TiO2 (P6222), -4.5% biaxial strain in the (11-20) plane, other dimensions held | HSE06 | theoretical minimum direct band gap: 5.664 eV [expt.: unstrained TiO2 (anatase, I41/amd): smallest direct gap = 3.5 eV]
rhombohedral cesium niobium fluoride CsNbF6 (R-3, No. 148), -1.5% uniaxial strain along [0001], other dimensions held | HSE06@PBE | theoretical minimum direct band gap: 8.352 eV
monoclinic copper indium aluminum oxide Cu2InAlO4 (P2/m, No. 10) | HSE06+D3(BJ) | theoretical minimum direct band gap: 2.666 eV
low quartz (SiO2) | PBE | theoretical minimum direct band gap: 5.968 eV [expt.: SiO2 (P42/mnm): optical gap = 8.75 eV (single crystal, 290 K, optical absorption threshold)]
rhombohedral lithium niobium chloride LiNbCl6 (R-3, No. 148) | GW (G0W0@PBE) | theoretical minimum direct band gap: 3.954 eV
rhombohedral barium mercury fluoride BaHgF4 (R-3m, No. 166), at 8 GPa | GLLB-SC | theoretical minimum direct band gap: 5.304 eV
trigonal WMoS3Te (P3m1, No. 156), +1.6% biaxial strain in the (0001) plane | PBE+D3(BJ) | theoretical minimum direct band gap: 1.159 eV
CdZn7S6Te2 (P3m1), +0.5% biaxial strain in the (11-20) plane | HSE06@PBE | theoretical minimum direct band gap: 0.914 eV
monoclinic gallium aluminum nitride Ga3AlN4 (Cm, No. 8), Cm order with 29% unlike pairs | PBE | theoretical minimum direct band gap: 2.026 eV [expt.: Ga3AlN4 (alloy, P63mc): band gap = 3.95 eV (film, 106 nm, 300 K, spectroscopic ellipsometry)]
triclinic Mg2Zn2Si4P3N5 (P1, No. 1), -2% uniaxial strain along [100] | HSE06 | theoretical minimum direct band gap: 2.732 eV
TiGeSi2O8 (P3m1) | HSEsol | theoretical minimum direct band gap: 6.323 eV
trigonal silver bismuth sulfide AgBiS2 (P3m1, No. 156) | HSE06@PBE | theoretical minimum direct band gap: 2.442 eV